Computed values

Compound	Symmetry	System	Method	Remark	Result	observed
ZrPI	-	ultrathin sheet, both in-plane lattice constants changed by +1%	r2SCAN	-	electron band mass 0.66 m_0	-
4H-SiC	-	-	PET-OMat-S (machine-learned potential)	-	minimum optical phonon frequency ω$_{min}$ at the Γ point (imaginary modes negative) 190.6 cm-1	-
ordered Hf$_{0.5}$Ti$_{0.5}$O$_{2}$	Pmn2$_{1}$, No. 31	under uniaxial strain of -3% in the [010] direction	CHGNet 0.3.0 (machine-learned potential)	-	V/N 17.5 Å^3/atom	-
BaPbZr2O6	Pmm2	+0.5% uniaxial strain along [010]	HSE06@PBE	-	theoretical VBM–CBM gap 4.92 eV	-
ordered PdNiSi$_{0.5}$Ge$_{1.5}$	Pm, No. 6	-	r²SCAN+rVV10	doubtful: it includes the strain energy of another functional's geometry	ΔH$_{f}$ -0.38 eV per atom	-
Cu6Hg3As4S12	R3	-	PBEsol	-	V/N 19.8 Å^3/atom	volume = 20.31 Å³/atom (diffraction)
CuNiVF6	P42nm	-	PBE+U	-	max. atomic spin moment m$_{s}$ 2.200 μB	-
SrNi$_{2}$Cr$_{2}$O$_{8}$ (strontium nickel chromium oxide)	P1, No. 1	-	r2SCAN	-	max. atomic spin moment m$_{s}$ 1.630 μB	-
ordered W$_{0.5}$Mo$_{0.5}$O$_{2}$	P$\bar{6}$m2, No. 187	under biaxial strain of -3% in the (0001) plane, other dimensions fixed	LDA	-	electron band mass 0.64 m_0	-
ordered Ta$_{0.5}$Nb$_{0.5}$Sb	Imm2, No. 44	-	PET-MAD-S 1.6 (machine-learned potential)	without LO-TO splitting	highest Γ-point phonon frequency 238 cm-1	-
ordered In$_{0.6}$Al$_{0.4}$P	Imm2, No. 44	-	HSEsol	-	theoretical VBM–CBM gap 2.22 eV	In0.6Al0.4P (alloy, P63mc): band gap = 2.23 eV (nanostructure, 300 K, photoluminescence)
ordered Sr$_{0.5}$Ca$_{0.5}$CO$_{3}$	Pmc2$_{1}$, No. 26	-	HSE06@PBE	-	theoretical direct band gap 6.926 eV	-
paraelectric NbLiO$_{3}$	-	+3% equibiaxial strain in (0001)	PBEsol	-	ε$_{⊥}$ (normal to the (0001) plane) -2.039 %	-
CsKCdSe$_{2}$ (cesium potassium cadmium selenide)	P$\bar{4}$m2, No. 115	-	PBEsol	doubtful	low-frequency dielectric constant 10.6	-
Fe3Rh3AsP2	Pm	-	PBEsol	-	magnetic moment per atom 0.69 Bohr magnetons per atom	-
GaNbO$_{4}$ (gallium niobium oxide)	Cmmm, No. 65	at p = 15 GPa	PBEsol	-	lattice parameter a 6.353 Å; lattice constant b 6.464 Å; c lattice constant 2.982 Å; calculated density 6.146 g/cm^3; mean nearest-neighbor separation 1.941 Å; ⟨d$_{NN}$⟩ (Ga site, 6-fold coordination) 1.947 Å	-
SiSn	P63/mmc	-	PET-OMAD-S (machine-learned potential)	-	structural energy difference relative to the R3m form 182.5 meV atom⁻¹	-
GaAlPSb	P3m1	+1% biaxial strain in the (0001) plane	PBE+D3(BJ)	-	theoretical VBM–CBM gap 0.00 eV	-
Sb$_{8}$Te$_{9}$	R$\bar{3}$m, No. 166	under uniaxial strain of +2% in the [11$\bar{2}$0] direction, other dimensions fixed	revPBE+D3(BJ)	-	E(ε) − E(0) 3.376 meV atom⁻¹; axial stress under uniaxial loading (tensile positive) 1.728 GPa	-
Li-Ag compound Li$_{3}$Ag$_{2}$	P4/mmm, No. 123	-	PBEsol	-	lattice parameter a 3.159 Å; c lattice constant 15.72 Å; calculated density 5.009 g/cm^3; mean nearest-neighbor separation 2.709 Å	-
ilmenite-type ZnSnO3	R-3	+2% biaxial strain in the (0001) plane	PBEsol	-	harmonic average of the effective mass of holes over crystal directions 3.155 m_0; E(ε) − E(0) 9.448 meV atom⁻¹; direction-averaged in-plane stress σ$_{ip}$ (positive for tension) 6.694 GPa	-
Ruddlesden–Popper Nb$_{2}$SrLi$_{2}$O$_{7}$	I4/mmm, No. 139	-	vdW-DF-C09	-	harmonic average of the effective mass of holes over crystal directions 1.579 m_0	-
Ni3B	R-3c	-	WC	doubtful	density of states N(E) averaged over approximately E$_{F}$ ± 0.2 eV 0.459 states/eV per atom	-
CuCdSi	Fmmm	-	PBE	-	density of states N(E) averaged over approximately E$_{F}$ ± 0.2 eV 0.329 states/eV per atom	-
Au-Sn compound AuSn$_{3}$	Pm$\bar{3}$m, No. 221	-	PBEsol+D3	doubtful	density of states N(E) averaged over approximately E$_{F}$ ± 0.2 eV 0.285 states/eV per atom; Fermi-surface average of v$_{F}$ 11.42 10⁵ m/s	-
β-Si$_{3}$N$_{4}$	P6$_{3}$/m, No. 176	under biaxial strain of +1.6% in the (0001) plane, other dimensions fixed	PBEsol	-	E(ε) − E(0) 9.528 meV atom⁻¹; direction-averaged in-plane stress σ$_{ip}$ (positive for tension) 9.059 GPa	-
Nb$_{2}$ZrTi$_{2}$N$_{5}$ (niobium zirconium titanium nitride)	Cm, No. 8	-	PET-OMat-S (machine-learned potential)	-	ΔH$_{f}$ -1.44 eV per atom	-
Cs2NaCoF6	Fm-3m	-	PBE	doubtful: the average over energy may be far from the value at the Fermi level itself, and can even change the other way	density of states N(E) averaged over approximately E$_{F}$ ± 0.2 eV 0.758 states/eV per atom	-
Bi$_{2}$NiSiO$_{6}$	R3, No. 146	-	PBEsol	-	electron band mass 1.53 m_0	-
AgNiMo2O8	C2/c	-	PBE+U	-	lattice parameter a 9.553 Å; lattice constant b 11.58 Å; c lattice constant 5.112 Å; interaxial angle β in the conventional cell 91.80 degrees	-
Al$_{2}$Ti$_{4}$CN	P$\bar{3}$m1, No. 164	-3.6% equibiaxial strain in (10$\bar{1}$0)	PET-OMAD-S (machine-learned potential)	-	E(ε) − E(0) 34.61 meV atom⁻¹; direction-averaged in-plane stress σ$_{ip}$ (positive for tension) -12.37 GPa	-
tetragonal PbBaO$_{3}$	I4/mcm, No. 140	-	AM05	doubtful: it includes the strain energy of another functional's geometry	ΔH$_{f}$ -1.70 eV per atom	-